{"compound": "K-Pd-In compound KPdIn", "space_group": "F4̄3m", "method": "SevenNet-0 (machine-learned potential)", "lowest zone-center optical phonon frequency (negative if imaginary) [1/cm]": 87.73}
{"compound": "NiCu2Ti", "space_group": "F-43m", "method": "DFT (PBE)", "DOS near E_F (about ±0.2 eV) [states/eV per atom]": 0.902, "mean carrier speed at the Fermi energy [10⁵ m/s]": 3.175}
{"compound": "hexagonal niobium disilicide", "system": "-3.6% (0001) biaxial strain", "method": "DFT-LDA", "DOS near E_F (about ±0.2 eV) [states/eV per atom]": 0.439}
{"compound": "titanium ruthenium oxide TiRuO₄", "space_group": "Cmmm", "method": "DFT (PBEsol)", "longest Ti–neighbour distance in the first coordination sphere [angstrom]": 1.988}
{"compound": "barium zirconium ruthenium oxide Ba₂ZrRuO₆", "space_group": "P4/mmm", "system": "at the lattice parameters of Sr₂ZrRuO₆", "method": "r2SCAN meta-GGA", "magnetic moment [μB per atom]": 0.2}
{"compound": "CeCuSiH", "space_group": "P3̄m1", "method": "SevenNet-l3i5+D3(BJ) (machine-learned potential)", "arithmetic mean of the Voigt and Reuss shear moduli [GPa]": 44.69, "aggregate Young's modulus Y (VRH) [GPa]": 118.1, "elastic constant C11 [GPa]": 196.0, "elastic constant C12 [GPa]": 92.23, "elastic constant C13 [GPa]": 83.54, "elastic constant C33 [GPa]": 119.9}
{"compound": "lanthanum niobate", "space_group": "Cmmm", "system": "at the lattice parameters of YNbO₄", "experiment": "unstrained LaNbO4 (monoclinic fergusonite, C2/c): band gap = 4.35 eV (powder, UV-vis diffuse reflectance)", "method": "DFT (PBE)", "calculated E_g [eV]": 2.1}
{"compound": "CaCdAsI", "space_group": "Pmm2", "method": "TASK", "effective mass of electrons [m_0]": 0.27}
{"compound": "InGaSe2", "system": "sheet, +0.8% uniaxial strain in its plane, at right angles to a shortest lattice vector", "method": "DFT (PBE)", "average nearest-neighbor distance [angstrom]": 2.593, "distance between the outermost atomic planes [angstrom]": 5.114, "shortest In–neighbor distance in the first coordination shell [angstrom]": 2.644, "longest In–neighbour distance in the first coordination sphere [angstrom]": 2.647, "lateral strain ε_lat (in-plane) [%]": -0.198}
{"compound": "cesium silver scandium chloride Cs₂AgScCl₆", "space_group": "P4/mmm", "system": "+0.75% (001) biaxial strain", "method": "SevenNet-0+D3(BJ) (machine-learned potential)", "E_strained − E_unstrained [meV/atom]": 0.666, "avg. in-plane stress (+ = tension) [GPa]": 0.482}
{"compound": "potassium tantalum niobium oxide K₃TaNb₂O₉", "space_group": "P4/mmm", "method": "DFT (PBEsol)", "effective mass of electrons [m_0]": 0.39}
{"compound": "Na₇AgB₄O₁₀", "space_group": "P1", "method": "PBE+D3(BJ)", "effective mass of electrons [m_0]": 0.56}